Computed values

crystal	space group	case	functional	remark	result	measured
beta-cobalt(001) surface	-	film thickness 8.7 Å	LDA	doubtful: it includes the strain energy of another functional's geometry	surface energy 3.2 J m-2	Co (Fm-3m): mean surface energy 2.282 J/m² (high temperature, near melting point)
orthorhombic tungsten telluride	-	-	PBE+rVV10L	-	density of states N(E) averaged over approximately EF ± 0.4 eV 0.295 states/eV per atom	-
La2GaAl2As (lanthanum gallium aluminum arsenide)	#44	neutral La on the Ga site, 30-atom supercell, referenced to the pure elements	PBEsol	-	defect formation enthalpy ΔHf 3.2 eV	-
C1 Hf2 N2 Zr1(010) surface	#44	film thickness 6.8 Å	PBEsol	-	calculated band gap 0.0 eV	-
hafnium ditelluride	#164	2D sheet, 1 ML	LDA	doubtful: it includes the strain energy of another functional's geometry	formation enthalpy -0.7 eV per atom	-
Sc3InAlN5	Imm2	neutral Sc vacancy (site 1 of 3), 30-atom cell	LAK	-	calculated largest gap near EF 2.182 eV; calculated E_LUMO − E_HOMO 0.000 eV	-
L11 CoPt(10-10) surface	#166	film thickness 3.9 Å	PBE	-	work function Φ 5.1 eV	-
tungsten disulphide	#194	2D sheet, 5-layer slab	HSE06@PBE	-	ionization energy 5.2 eV	WS2 (R3m): ionisation energy 5.74 eV (film, 1 layer)
InGaAlP3 (indium gallium aluminum phosphide)	#44	-	PET-MAD-S 1.6 (machine-learned potential)	-	compression modulus 74 GPa	-
Ge1 Si3 W2(010) surface	#65	film thickness 7.9 Å	PBEsol	-	mean NN distance 2.551 Å; z_max − z_min of the slab's atomic positions 7.122 Å; minimum atomic pair distance r_min 2.472 Å	-
intermetallic ZrNb2	#227	Zr-site Hf, doped with 25% hafnium	rSCAN	-	density of states N(E) averaged over approximately EF ± 0.4 eV 1.581 states/eV per atom	-
niobium monocarbide(11-20) surface	#194	film thickness 4.7 Å	r2SCAN	-	density of states N(E) averaged over approximately EF ± 0.2 eV 0.412 states/eV per atom	-